Simulation summary

With DFT (PBE), we obtain for NbSi$_8$W$_3$ (space group No. 71) an enthalpy of formation of -0.4 eV atom⁻¹.

With DFT (PBEsol), we obtain for LiNbO3-type MnO$_3$Ti an enthalpy of formation of -2.5 eV atom⁻¹. As measured, MnO3Ti (pyrophanite, R-3) has a formation enthalpy of -1360.1 kJ/mol (298.15 K).

Calculations on CoIrRuTa (space group No. 47) with vdW-DF-cx (remark: doubtful: it includes the strain energy of another functional's geometry) yield an enthalpy of formation of -0.4 eV atom⁻¹.

Calculations on C15 CaNi2 (space group Fd-3m) with TPSS (remark: doubtful: it includes the strain energy of another functional's geometry) yield an enthalpy of formation of -0.1 eV atom⁻¹.

With PBE+D3, we obtain for CO$_4$Si (space group No. 4) an enthalpy of formation of -1.7 eV atom⁻¹.

Calculations on CoNi2B3 (space group Amm2) with DFT-LDA (remark: doubtful: it includes the strain energy of another functional's geometry) yield an enthalpy of formation of -0.4 eV atom⁻¹.

With SCAN, we obtain for a 2D sheet of BiSbTe$_3$ (remark: doubtful: it includes the strain energy of another functional's geometry) an enthalpy of formation of -0.1 eV atom⁻¹.

Calculations on CdMgO$_4$Zn$_2$ (space group No. 38) with DFT (PBE) yield an enthalpy of formation of -1.6 eV atom⁻¹.

Calculations on wurtzite TeZn with r2SCAN meta-GGA yield an enthalpy of formation of -0.6 eV atom⁻¹. In experiments on TeZn (F-43m), the formation enthalpy is -119.2 kJ/mol (experimental value from handbooks).

With PET-MAD-S 1.6 (machine-learned potential), we obtain for Ag$_6$Br$_2$STe (space group No. 5) (remark: doubtful: it relaxed to a cell whose proportions differ from the given one's by over 8%) an enthalpy of formation of -0.3 eV atom⁻¹.

With DFT-LDA, we obtain for ordered W$_{0.5}$Mo$_{0.5}$O$_3$ (space group No. 99) (remark: doubtful: it includes the strain energy of another functional's geometry) an enthalpy of formation of -2.3 eV atom⁻¹.

With SevenNet-0+D3(BJ) (machine-learned potential), we obtain for HfTi3O8 (space group P2/c) (P2/c order with 50% unlike pairs) an enthalpy of formation of -3.2 eV atom⁻¹.

Calculations on ordered Ge$_{1.5}$Si$_{1.5}$N$_4$ (space group No. 9) with MACE-MPA-0 (machine-learned potential) yield an enthalpy of formation of -0.6 eV atom⁻¹.

With MACE-MPA-0 (machine-learned potential), we obtain for CHfNV (space group No. 160) an enthalpy of formation of -1.0 eV atom⁻¹.

Calculations on rhombohedral Bi$_2$RuAlO$_6$ (space group R$\bar{3}$) with DFT (PBEsol) yield an enthalpy of formation of -1.6 eV atom⁻¹.

Calculations on S$_4$SeTe$_3$Tl$_8$ (space group No. 35) with rSCAN (remark: doubtful: it includes the strain energy of another functional's geometry) yield an enthalpy of formation of -0.3 eV atom⁻¹.

With DFT (PBE), we obtain for Ga3SbN4 (space group P-43m) an enthalpy of formation of 0.0 eV atom⁻¹.

Calculations on D03 GaMn$_3$ (spins ferromagnetic) with WC yield an enthalpy of formation of 0.0 eV atom⁻¹.

Calculations on HgK$_4$P$_2$ (space group No. 166) with DFT (PBEsol) yield an enthalpy of formation of -0.4 eV atom⁻¹.

Calculations on BaIr$_6$NbSi$_4$ (space group No. 191) with DFT (PBE) (remark: doubtful: it includes the strain energy of another functional's geometry) yield an enthalpy of formation of -0.3 eV atom⁻¹.

Calculations on Br$_3$Cs$_2$HfI$_3$ (space group No. 160) with WC (remark: doubtful: it includes the strain energy of another functional's geometry) yield an enthalpy of formation of -1.6 eV atom⁻¹.

With r2SCAN meta-GGA, we obtain for Bi$_3$Ni$_2$ (space group No. 164) (remark: doubtful: it includes the strain energy of another functional's geometry) an enthalpy of formation of 0.2 eV atom⁻¹.

With DFT-LDA, we obtain for NbTaCSi (space group R3m) (remark: doubtful: it includes the strain energy of another functional's geometry) an enthalpy of formation of -0.4 eV atom⁻¹.

With DFT (PBEsol), we obtain for Cd$_6$SeTe$_5$ (space group No. 10) an enthalpy of formation of -0.3 eV atom⁻¹.

With DFT (PBEsol), we obtain for Pb$_6$Se$_7$Sn (space group No. 148) an enthalpy of formation of -0.5 eV atom⁻¹.

Calculations on CoNi$_9$Pt$_2$ (space group No. 65) with DFT (PBE) yield an enthalpy of formation of 0.0 eV atom⁻¹.

With DFT (PBE), we obtain for C$_4$Hf$_2$NbTa (space group No. 12) an enthalpy of formation of -0.9 eV atom⁻¹.

With r2SCAN meta-GGA, we obtain for ScNbB4 (space group P6/mmm) an enthalpy of formation of -0.9 eV atom⁻¹.

With DFT (PBE), we obtain for MoO$_6$Te (space group No. 123) (remark: doubtful) an enthalpy of formation of -1.2 eV atom⁻¹.

With r2SCAN meta-GGA, we obtain for Li$_2$O$_6$PTa (space group No. 146) (remark: doubtful: it includes the strain energy of another functional's geometry) an enthalpy of formation of -2.5 eV atom⁻¹.

With DFT (PBEsol), we obtain for BaBiNaO$_6$Zr (space group No. 216) an enthalpy of formation of -2.2 eV atom⁻¹.

With PBE+U, we obtain for AsCa$_2$CoO$_6$ (space group No. 12) an enthalpy of formation of -2.3 eV atom⁻¹.